| compound | space group | system | experiment | method | bulk elastic modulus [GPa] |
|---|---|---|---|---|---|
| MgNiZn | No. 74 | - | - | SevenNet-l3i5 (machine-learned potential) | 103 |
| InGaO3 | P63/mmc | - | - | PBE+D3(BJ) | 173 |
| InSb6Sc2Y3 | No. 156 | - | - | PBEsol | 65 |
| B2V | No. 194 | - | B2V (P6/mmm): bulk modulus 286 GPa | PBEsol | 278 |
| KLiS | No. 194 | - | - | r²SCAN | 30 |
| hcp Au | P63/mmc | - | Au (fcc, Fm-3m): bulk modulus 180 GPa | PET-OMAD-S (machine-learned potential) | 161 |
| AlCuNi | No. 47 | - | - | PBEsol | 129 |
| AlLa2O6Sc | No. 123 | - | - | PBEsol | 187 |
| epsilon-FeSi | No. 198 | - | bulk modulus 176 GPa (B20, single crystal, single-crystal X-ray diffraction) | PBEsol | 240 |
| As2GaIn2P | No. 44 | - | - | PBE | 55 |
| Al | - | - | bulk modulus 70 GPa | PBEsol | 83 |
| CdCu5 | No. 191 | - | - | PET-OMAD-S (machine-learned potential) | 121 |
| CaCd2As2 | P-3m1 | - | - | PBE | 50 |
| Fe3CoPd3 | Cm | - | - | PET-OMat-S (machine-learned potential) | 139 |
| O2W | No. 205 | - | - | r²SCAN | 315 |
| C5GeSi5Sn | No. 6 | - | - | PET-MAD-S 1.6 (machine-learned potential) | 170 |
| MoN2Ti | No. 174 | - | - | PET-OMat-S (machine-learned potential) | 267 |
| AlInSe3 | No. 194 | on the lattice of InAlS3 | - | PBE | 122 |
| YGa3 | Pm-3m | - | - | r²SCAN | 75 |
| C2GePb | No. 187 | - | - | rVV10 | 56 |
| AlGaInP3 | No. 21 | - | - | PBEsol | 79 |
| NaS4Sb2Tl | No. 12 | - | - | PET-OMAD-S (machine-learned potential) | 38 |
| Rh | - | - | bulk modulus 270.4 GPa (300 K) | PBEsol | 297 |
| bcc Fe | - | started as Fmmm | bulk modulus 168.3 GPa (bcc) | EAM (force field) | 179 |